SrAu₅ (space group P6/mmm, no. 191), -1.5% uniaxial strain parallel to [0001] / PET-OMat-S (machine-learned potential) / volume: 21.9 Å³ per atom; vs lab value: unstrained SrAu5 (P6/mmm): volume = 21.10 Å³/atom (diffraction)
InAl₃P₄ (space group R3m, no. 160) / TPSS / calculated direct band gap: 2.089 eV
LiOH (space group P4/nmm, no. 129) / PBE+D3(BJ) / modulus of rigidity (Hill average): 12.61 GPa / polycrystalline Young's modulus (Hill): 32.59 GPa / ΔE relative to Cmcm: -57.65 meV/atom
CuPt-ordered InGaSb₂, biaxial ε∥ = -2%, (0001) plane / DFT (PBEsol) / calculated energy gap: 0.00 eV; vs lab value: unstrained Ga0.5In0.5Sb (alloy, F-43m): band gap = 0.34 eV
WVO₄ (space group P2/m, no. 10) / DFT (PBE) / aggregate shear-wave velocity VS: 3.848 km/s / elastic-constant Debye temperature TD: 577.4 K
MnFeNi (space group P3m1), -0.75% uniaxial strain along [0001] / optB88-vdW / volume: 10.5 Å³ per atom
TaSi₄C₅ (space group R3m, no. 160) / PET-OMAD-S (machine-learned potential) / formation enthalpy: -0.11 eV atom⁻¹
Ge3Si (space group P3m1), -1.5% uniaxial strain along [0001] / DFT (PBEsol) / minimum optical phonon frequency ω_min at the Γ point (imaginary modes negative): 49.17 cm-1
Hf₂NbN₃ (space group P-3m1, no. 164) / DFT (PBE) / volume: 11.4 Å³ per atom
AgPd₂AuSn₂ (space group P3m1, no. 156) / MACE-MPA-0 (machine-learned potential) / volume: 18.6 Å³ per atom
TiCo₃ (space group I4/mmm, no. 139) / DFT (PBE) / net magnetization: 0.73 μ_B/atom
PbZrO₃ (space group P4mm, no. 99) / HSE06@PBE / calculated energy gap: 3.18 eV
PbCdS₂O₆ (space group Pm, no. 6) / PBE0@PBE / calculated energy gap: 4.63 eV
TaW2Nb2 (space group I4/mmm) / MACE-MPA-0 (machine-learned potential) / formation enthalpy: -0.08 eV atom⁻¹
Cs₂TlBiBr₆ (space group Fm-3m, no. 225) / HSE06@PBE / calculated energy gap: 2.23 eV
AuCuSn₂ (space group P-3m1, no. 164), biaxial ε∥ = -1.5%, (0001) plane / DFT (PBEsol) / volume: 20.0 Å³ per atom
defect chalcopyrite HgAl2Se4 (space group I-4), at 2 GPa / optB88-vdW / hole effective mass (harmonic mean over directions): 0.337 m_e
PbLaAlO₄ (space group I4mm, no. 107) / DFT (PBE) / formation enthalpy: -2.52 eV atom⁻¹
Pb₂SSe (space group R-3m, no. 166) / DFT (PBE) / length of lattice vector a: 4.321 Å / lattice constant c: 21.17 Å / ρ: 7.646 g/cc / nearest-neighbor distance averaged over all atoms: 3.037 Å
MgGeAs₂ (space group Pna2₁, no. 33) / DFT (r2SCAN) / hole effective mass (harmonic mean over directions): 0.245 m_e
Sr₂CuO₄ (space group I4/mmm, no. 139), +3% uniaxial strain parallel to [001] / vdW-DF / elastic strain energy: 5.267 meV/atom / σ_uniaxial (tensile > 0): 3.701 GPa
RuPtS₄ (space group Cmmm, no. 65) / SCAN / mean density of states in a window of roughly ±0.2 eV centred on EF: 0.811 states/eV per atom
WRu₂ (space group Fd-3m, no. 227) / DFT (PBE) / ρ: 14.27 g/cc / nearest-neighbor distance averaged over all atoms: 2.658 Å / length of lattice vector a: 7.109 Å / mean W-site bond distance (CN = 16): 2.980 Å
CoNiAl₃ (space group R3m, no. 160), biaxial ε∥ = -3%, (0001) plane / PET-OMat-S (machine-learned potential) / elastic strain energy: 14.33 meV/atom / average in-plane normal stress (+ tensile, − compressive): -5.617 GPa